DFT results

compound, space group, system, functional, theoretical E_gap [eV], experiment
tetragonal Cu2 F2 S1 Se1 Sr2, P4mm, -, r2SCAN, 1.91, -
monoclinic Ba2 Ca1 O6 W1, C2/m, -, HSE06, 4.32, "Ba2 Ca1 O6 W1 (I4/m): band gap 3.6 eV (powder, diffuse reflectance)"
monoclinic Hf1 Se3 Te1 V1, Pm, -, HSE06+D3(BJ), 0.00, -
monoclinic C2 Fe1 Y2(010) surface, C2/m, film 10.0 angstroms in thickness, PBEsol+DMFT, 0.00, -
Hf2NiSi2, P4/mbm, -, HSE06, 0.00, -
triclinic In4 N2 P1 Sb1, P1, -, PBEsol, 0.00, -
monoclinic Ag1 Au6 Ba2 Zn1(010) surface, C2/m, film 13.8 angstroms in thickness, HSE12s, 0.00, -
tetragonal Br1 Fe1 O3 Sr2, P4/nmm, "nanosheet, number of layers: 2", r²SCAN+D3(BJ), 0.00, -
tetragonal Ag3 Pt2(101) surface, I4/mmm, film 8.3 angstroms in thickness, r²SCAN+SOC, 0.00, -
tetragonal Mg1 N2 Ta1, I41/amd, -, MS-B86bl, 0.00, -
trigonal C3 Hf1 Nb1 W1(11-20) surface, P3m1, film 6.3 angstroms in thickness, HSE06, 0.00, -
RbScS2, R-3m, "(11-20) surface, 11.4 Å film", PBEsol, 1.82, -
MgCd2Hg2Te5, Imm2, "(010) surface, 9.2 Å film", HSE12s, 1.85, -
Pd2In3, -, "(100) film, about 11 Å thick, with Tl for the outermost In", PBEsol, 0.00, -
monoclinic Hg2 O1 Rb4(110) surface, C2/m, film 12.3 angstroms in thickness, HISS, 0.00, -
Ca4La3YIr4Zn4, C2, -, HSEsol+SOC, 0.00, -